crystal, symmetry, case, theory, remark, result, expt.
TiCr2AlC2, P6_3/mmc, -, PBEsol, -, a-axis length 2.882 Å; c 17.68 Å; density 5.300 g/cm³; mean NN distance 2.096 Å; distance from carbon to the closest atom in its first coordination shell 1.944 Å; longest C–neighbour distance in the first coordination sphere 2.126 Å, "a = 2.926, c = 17.867 Å (295 K, powder X-ray diffraction), density = 5.04 g/cm³ (ceramic)"
Ti3Co5, P4/mmm, -, r2SCAN, -, a-axis length 2.985 Å; c 11.48 Å; density 7.114 g/cm³; mean NN distance 2.537 Å, -
tetragonal CaTiO3, I4/mcm, -, HSE06, -, a-axis length 5.362 Å; c 7.754 Å; density 4.050 g/cm³; mean NN distance 2.039 Å; distance from calcium to the closest atom in its first coordination shell 2.435 Å; longest Ca–neighbour distance in the first coordination sphere 2.681 Å, "a = 5.498, c = 7.783 Å (tetragonal, high-temperature phase, between 1498 and 1634 K); CaTiO3 (orthorhombic phase II, Pnma): density = 4.1 g/cm³ (298 K)"
CoRh2Se2S2, Imma, -, r2SCAN, -, a-axis length 6.924 Å; length of lattice vector b 7.009 Å; c 9.865 Å; density 6.753 g/cm³; mean NN distance 2.240 Å, -
ordered Mg1.5Zn0.5VO4, R-3m, uniaxial strain ε = +1.2% along [0001], r2SCAN, -, a-axis length 5.899 Å; c 14.52 Å; density 4.191 g/cm³; mean NN distance 1.894 Å; distance from zinc to the closest atom in its first coordination shell 2.097 Å; longest Zn–neighbour distance in the first coordination sphere 2.097 Å, -
Ti3NbCoAl5, P4mm, uniaxial strain ε = -1% along [001], r2SCAN, -, a-axis length 2.820 Å; c 19.02 Å; density 4.726 g/cm³; mean NN distance 2.703 Å; distance from cobalt to the closest atom in its first coordination shell 2.437 Å; longest Co–neighbour distance in the first coordination sphere 2.441 Å, -
Ir2Co5, R-3m, under biaxial strain of +1.5% in the (0001) plane, PBEsol, -, a-axis length 2.625 Å; c 42.31 Å; density 13.40 g/cm³; mean NN distance 2.473 Å; distance from cobalt to the closest atom in its first coordination shell 2.416 Å; longest Co–neighbour distance in the first coordination sphere 2.625 Å, -
rocksalt LaN, -, under 3 GPa pressure, r2SCAN, -, a-axis length 5.267 Å; density 6.951 g/cm³; mean NN distance 2.634 Å; distance from nitrogen to the closest atom in its first coordination shell 2.634 Å; longest N–neighbour distance in the first coordination sphere 2.634 Å; change in cell volume -2.151 %, "LaN (NaCl type, Fm-3m) at ambient pressure: a = 5.295 Å; LaN (cubic, Fm-3m) at ambient pressure: density = 6.73 g/cm³ (298 K)"
SnZnO2, P2_1/m, under 10 GPa pressure, r2SCAN+D3(BJ), -, a-axis length 4.586 Å; length of lattice vector b 3.218 Å; c 7.084 Å; density 6.915 g/cm³; mean NN distance 2.010 Å; distance from tin to the closest atom in its first coordination shell 2.072 Å, -
BaNiC2O6, R-3m, -, r2SCAN, not the ground state, a-axis length 5.001 Å; c 16.64 Å; density 4.367 g/cm³; mean NN distance 1.525 Å, -
Ag4CuIn3, P3m1, -, r2SCAN, -, a-axis length 3.107 Å; c 18.18 Å; density 9.170 g/cm³; mean NN distance 2.841 Å, -
HfSnSe2Te2, P3m1, under 1.5 GPa pressure, r2SCAN+rVV10, -, a-axis length 3.884 Å; c 12.68 Å; density 7.122 g/cm³; mean NN distance 2.760 Å; average Sn-site bond length (6 nearest neighbors) 2.808 Å, -